Simulation summary

When P$_\text{Se}$ in NaAlSe$_2$ [I$\bar{4}$2d] (1 out of 16) is calculated with DFT-r2SCAN, the total spin moment m$_s$ of the cell is 1 Bohr magnetons and the highest spin magnetic moment among all atomic sites is 0.454 Bohr magnetons. We ran r2SCAN+rVV10 on the (101) surface of Zr4CuGa [P4/mcc] (8.1 Å film) and found that its theoretical band gap is 0.00 eV. We ran rev-vdW-DF2 on Te$_\text{S}$ (5-fold site) in Sc$_3$S$_4$ [P$\bar{1}$] (1 out of 16) (remark: doubtful: it includes the strain energy of another functional's geometry) and found that its energy of substitution is 2.11 eV. When Pb$_\text{Ge}$ (site 3 of 3) in ordered SrSi$_{0.25}$Ge$_{0.75}$ [Pmm2] (1 out of 12) is calculated with DFT-HSE06, the N(E) within ~0.4 eV of E$_F$ is 0.304 states/eV per atom. When an Ir$_3$Cu$_2$(10$\bar{1}$1) slab [R$\bar{3}$m] (4.6 Å slab) is calculated with BLYP, the theoretical band gap is 0.00 eV. When the (001) surface of HfAuIn [Cmcm] (8.4 Å film) is calculated with DFT-r2SCAN, the N(E) within ~0.2 eV of E$_F$ is 0.462 states/eV per atom. When In2GaN3 [C2221] is calculated with DFT-r2SCAN, the a-axis length is 4.856 Å, the lattice constant b is 14.40 Å and the cell parameter along the c axis is 4.824 Å. We ran DFT-HSE06 on Sb$_\text{Ge}$ in A15 Mo$_3$Ge (1 out of 8) and found that its energy of substitution is 1.12 eV. We ran DFT-r2SCAN on a Rh$_3$Ga(100) slab [Pmmn] (4.4 Å slab) (remark: doubtful) and found that its N(E) within ~0.2 eV of E$_F$ is 0.950 states/eV per atom. When As$_\text{Se}$ (site 2 of 3) in a sheet of PdSe$_6$I$_2$ (1 out of 24) is calculated with r2SCAN+D3(BJ), the VBM depth below vacuum is 5.76 eV. In experiments on bulk AgBiOSe (P4/nmm), the band gap is 0.96 eV (powder, optical characterization). When the (101) surface of AgBiOSe [P4/nmm] (11.0 Å film) is calculated with HSEsol+SOC, the theoretical band gap is 0.78 eV. When a CaInN(110) slab [P4/nmm] (10.2 Å slab) is calculated with DFT-r2SCAN, the mean NN distance is 2.175 Å, the film thickness measured between the outermost atomic centers is 8.299 Å and the shortest interatomic distance is 2.069 Å.